DFT-r2SCAN gives Mg2CdZnSe4 (Cm) a CBM effective mass of 0.17 mₑ. PET-OMat-S (machine-learned potential) predicts that Sb at the Nb position in NbTiCN (I4_1md) (1 in 8) has a substitutional energy of 5.92 eV. DFT (LDA) gives Heusler AlCo2Ta a DOS within ~0.4 eV of EF of 0.788 states/eV per atom, a near-EF spin polarization of -5.78 % and a largest local magnetic moment (spin contribution) of 0.726 μB. Experiment gives it an ordered moment of 0.75 μB (for Co). DFT (LDA) gives Ir3Fe (Pm-3m) a DOS within ~0.4 eV of EF of 1.342 states/eV per atom, a near-EF spin polarization of 2.87 % and a largest local magnetic moment (spin contribution) of 0.757 μB. r²SCAN+D3(BJ)-ATM gives the (010) facet of Sc6Sb5Se (C2/m) (12.2 Å film) a work function Φ of 4.21 eV. DFT-PBEsol gives a neutral La-site vacancy in ScY3La3Se8 (R-3m) (30-atom cell, from the pure elements) a formation energy E_f of 2.02 eV. SG4 predicts that InCdTlBr6 (P312) has a theoretical minimum direct energy gap of 2.543 eV. r²SCAN+D3(BJ) gives a sheet of Bi2STeI2 (Pm) (2 layers) a cleavage energy of 0.23 J m-2. DFT-r2SCAN predicts that Ge at the Al position in ordered Sc0.75Al0.25N (P2/m) (1 in 4) has a length of lattice vector a of 5.422 angstrom, a cell parameter along the b axis of 3.116 angstrom, a cell length c of 10.36 angstrom, an average distance from the dopant site to its 6 nearest neighbors of 2.159 angstrom and a change in average atomic volume of 0.998 %. BEEF-vdW gives HfLa2MgO6 (R-3) (remark: doubtful: it includes the strain energy of another functional's geometry) an enthalpy of formation of -3.44 eV/atom. N12 gives H at the O position in zircon lutetium orthovanadate (1 in 24) a theoretical gap between the highest occupied and lowest unoccupied levels of 0.016 eV. DFT-r2SCAN gives a neutral Mn-on-Li antisite in LiMnO4 (Cmcm) (48-atom cell) a total magnetization of the cell of 6 μB and a largest local magnetic moment (spin contribution) of 3.454 μB. DFT-PBEsol gives a neutral La-site vacancy in InLaMgSr (F-43m) (32-atom cell) an average outward relaxation of the first-neighbor shell around the defect of -0.170 angstrom and a max. displacement of host atoms of 1.156 angstrom. DFT (LDA) predicts that Hf4CN (Cmmm) (remark: doubtful: it includes the strain energy of another functional's geometry) has an enthalpy of formation of -1.18 eV/atom. DFT-HSE06 predicts that Ga2Pd2ScLa (P-3m1) (remark: doubtful: it includes the strain energy of another functional's geometry) has an enthalpy of formation of -0.99 eV/atom. DFT (LDA) gives Mn2FeGe3 (Cmmm) a DOS within ~0.4 eV of EF of 0.679 states/eV per atom, a near-EF spin polarization of -11.25 % and a largest local magnetic moment (spin contribution) of 1.876 μB. DFT-r2SCAN gives a neutral Te-site vacancy (site 1 of 2) in Mo6BaTe6 (P-6) (26-atom cell) a theoretical gap between the highest occupied and lowest unoccupied levels of 0.067 eV. PET-OMat-S (machine-learned potential) predicts that Sn6Cu5Co (R-3) has an elastic stiffness constant C44 of 42.63 GPa, a Poisson's ratio (Voigt–Reuss–Hill average) of 0.337, a longitudinal sound speed in the polycrystalline material of 3.917 km/s, a speed of sound (shear waves, polycrystal) of 1.944 km/s and a Debye temperature derived from elastic moduli of 244.0 K. DFT-HSE06 gives a neutral S-on-Se antisite (site 4 of 4) in Ge6SSe4Te (P3m1) (36-atom cell) a theoretical widest band gap in the vicinity of the Fermi level of 0.485 eV and a theoretical gap between the highest occupied and lowest unoccupied levels of 0.485 eV. DFT-PBEsol predicts that Pt5Co (P4/mmm) has a length of lattice vector a of 2.722 angstrom, a cell length c of 11.62 angstrom, a crystallographic density Dx of 19.94 g/cc, a mean nearest-neighbour distance of 2.663 angstrom and a minimum interatomic distance of 2.604 angstrom. DFT-PBEsol gives the (10-10) facet of Zn2Au2LaMg (P-3m1) (11.6 Å film) a surface energy per unit area of 1.31 J m-2. DFT-r2SCAN gives a film, in (110) orientation, of CaBa2TeO6 (about 12 Å thick, with S for the outermost O) an electron affinity χ of 3.61 eV. HISS gives Zn2Ti3N (P4_132) a theoretical band gap of 0.00 eV. DFT-r2SCAN gives a film, in (100) orientation, of PdLaGe2Si (about 11 Å thick (on the ordered crystal's own axes)) a work function Φ of 3.93 eV. DFT-PBEsol gives the (10-10) facet of ZrAl2PbO6 (P-3m1) (11.9 Å film) a surface energy per unit area of -0.19 J m-2. DFT (LDA) predicts that a film, in (0001) orientation, of IrRu2O6 (about 8 Å thick ({111} on the underlying cubic axes), with S for the outermost O) has a work function Φ of 5.01 eV. DFT-HSE06 gives the (110) facet of Al3ZnY4 (P4/mmm) (7.5 Å film) a theoretical band gap of 0.00 eV. optPBE-vdW predicts that the (100) facet of Sn2Rh2Sr (P4/nmm) (4.5 Å film) (remark: doubtful: it includes the strain energy of another functional's geometry) has a surface energy per unit area of 0.90 J m-2. DFT (LDA) gives the (10-10) facet of SrKSb (P6_3/mmc) (10.0 Å film) a work function Φ of 3.75 eV. optB88-vdW predicts that the (100) facet of NiLaGeN (P4/nmm) (3.8 Å film) has a DOS within ~0.2 eV of EF of 0.270 states/eV per atom. DFT-PBEsol gives the (010) surface of CaPb2Te3 (Immm) (9.6 Å film) a VBM depth below vacuum of 4.49 eV. r²SCAN+rVV10 predicts that the (11-20) facet of ordered CrTa0.5Nb0.5C2 (R-3m) (7.7 Å film) has a work function Φ of 4.47 eV.